Computed values

| Crystal | Symmetry | System | Theory | Remark | Result | experimental value |
|---|---|---|---|---|---|---|
| AlBNAs | R3m | - | DFT (PBEsol) | - | mean atomic volume 12.5 Å3/atom | - |
| ScGaIn$_{2}$N$_{4}$ | Cm | - | DFT (PBE) | - | ρ$_{calc}$ 5.694 g cm⁻³; ⟨d$_{NN}$⟩ 2.061 Å; unit cell dimension a 12.67 Å; lattice parameter b 3.469 Å; unit cell dimension c 6.011 Å; conventional unit cell angle β 117.9 deg | - |
| ScPb2TaO6 | Pmm2 | -2% biaxial strain in the (001) plane | CHGNet 0.3.0 (machine-learned potential) | - | mean atomic volume 13.9 Å3/atom | - |
| AlInN2 | R-3m | - | DFT (PBE) | - | formation energy per atom -0.28 eV atom⁻¹ | - |
| MoTaSe$_{3}$Te | - | 2D form | DFT-LDA | - | theoretical bandgap 0.00 eV | - |
| Ti2AgCu | P4mm | - | DFT (PBEsol) | - | formation energy per atom -0.10 eV atom⁻¹ | - |
| Al$_{3}$P$_{2}$As | P3m1 | - | HSEsol | - | theoretical E$_{g}$^dir 3.201 eV | - |
| NiPdSi$_{2}$ | Pmm2 | -2.25% strain along the [001] axis, no transverse cell relaxation | DFT (PBE) | doubtful | theoretical bandgap 0.00 eV | - |
| CoNi2Cu2 | R3m | -0.5% biaxial strain in the (0001) plane | DFT (PBEsol) | - | magnetic moment 0.43 μ_B/atom | - |
| TiSi2NbC4 | P3m1 | -0.8% biaxial strain in the (0001) plane | PET-OMAD-S (machine-learned potential) | - | total energy per atom referenced to zero strain 1.776 meV per atom; mean in-plane stress σ$_{∥}$ (positive = tensile) -2.994 GPa | - |
| Al$_{2}$PtRh | P4/mmm | - | PET-OMat-S (machine-learned potential) | - | formation energy per atom -1.00 eV atom⁻¹ | - |
| HfZrO3Te | Pmm2 | - | DFT (PBEsol) | - | static k value 32.4 | - |
| LaBiAl2O6 | P4/mmm | - | DFT-LDA | - | theoretical E$_{g}$^dir 2.948 eV | - |
| In$_{5}$GaN$_{6}$ | P3m1 | (11-20) in-plane biaxial strain of +1.5% | DFT (PBE) | - | mean atomic volume 15.7 Å3/atom | - |
| Zr$_{3}$Hf$_{2}$O$_{10}$ | I4/mmm | - | mBJ | - | m$_{e}$* 1.15 m₀ | - |
| ZrMoN$_{2}$ | P-6m2 | - | PET-OMAD-S (machine-learned potential) | without LO-TO splitting | highest phonon wavenumber at q = 0 (without LO–TO splitting) 590 cm^-1 | - |
| Sc$_{2}$BiTiO$_{6}$ | R32 | under an applied pressure of 4 GPa | AM05+U | doubtful | near-Fermi-level density of states (DOS, window half-width ≈ 0.2 eV) 0.230 states/eV per atom; spin polarization near the Fermi level 37.84 % | - |
| Mo$_{2}$S$_{3}$Se | Cm | - | DFT-LDA | - | formation energy per atom -1.00 eV atom⁻¹ | - |
| lautite (CuAsS) | Pnma | - | r2SCAN meta-GGA | - | formation energy per atom -0.25 eV atom⁻¹ | formation enthalpy -64.3 kJ/mol (at 298 K, by electromotive force measurements) |
| Nb$_{3}$TaC$_{4}$ | Cmmm | (001) in-plane biaxial strain of +2% | MACE-MPA-0 (machine-learned potential) | - | total energy per atom referenced to zero strain 17.09 meV per atom; mean in-plane stress σ$_{∥}$ (positive = tensile) 11.65 GPa | - |
| TiZr2Ta5Si4 | Cmm2 | -2% uniaxial strain along [010] | PET-MAD-S 1.6 (machine-learned potential) | - | mean atomic volume 16.5 Å3/atom | - |
| GeSiN$_{2}$O | Cm | -1.5% strain along the [100] axis, no transverse cell relaxation | DFT (PBE) | - | ⟨d$_{NN}$⟩ 1.718 Å; shortest N–neighbor distance in the first coordination shell 1.724 Å; d$_{max}$ from N to its first coordination shell 1.849 Å | - |
| Ru$_{2}$Mo$_{2}$CP$_{3}$ | P3m1 | (0001) in-plane biaxial strain of +1.5% | PET-MAD-S 1.6 (machine-learned potential) | - | mean atomic volume 13.3 Å3/atom | - |
| indium pyrosilicate | C2/m | [100] axis strained uniaxially by -1.2% | DFT (PBEsol) | - | m$_{e}$* 0.35 m₀ | - |
| In$_{3}$PAsSb | Imm2 | (100) in-plane biaxial strain of -0.75% | PET-MAD-S 1.6 (machine-learned potential) | - | total energy per atom referenced to zero strain 1.045 meV per atom; mean in-plane stress σ$_{∥}$ (positive = tensile) -0.766 GPa | - |
| Hg$_{4}$SeTe$_{3}$ | R-3m | - | DFT (PBE) | - | theoretical bandgap 0.00 eV | - |
| chromium orthoniobate | Cmcm | - | DFT (PBE) | not the ground state; doubtful: it includes the strain energy of another functional's geometry | formation energy per atom -2.30 eV atom⁻¹ | - |
| AuNi$_{2}$Ge | Fm-3m | - | DFT (PBEsol) | - | near-Fermi-level density of states (DOS, window half-width ≈ 0.2 eV) 0.593 states/eV per atom; average electron speed at the Fermi level 5.746 10⁵ m/s | - |
| CoTiSi | P-62m | - | DFT (PBEsol) | - | mean atomic volume 12.6 Å3/atom | - |
| tetragonal BaTiO3 | P4mm | on the lattice of PbTiO3 | DFT (PBEsol) | - | average ε$_{∞}$ 5.967; static refractive index n(0) averaged over directions 2.443; optical anisotropy Δn (n$_{e}$ − n$_{o}$) -0.206 | unstrained BaTiO3 (P4mm): electronic permittivity 5.76 (square of refractive index), size of the birefringence 0.064 (single crystal, at 600 nm); unstrained BaTiO3 (perovskite, P4mm): refractive index 2.4 |
| Mg4TeSe3 | R3m | -3% biaxial strain in the (0001) plane | DFT-LDA | - | m$_{e}$* 0.17 m₀ | - |
| AlGaPAs | R3m | (11-20) in-plane biaxial strain of -1% | HSE06@PBE | - | theoretical E$_{g}$^dir 2.111 eV | - |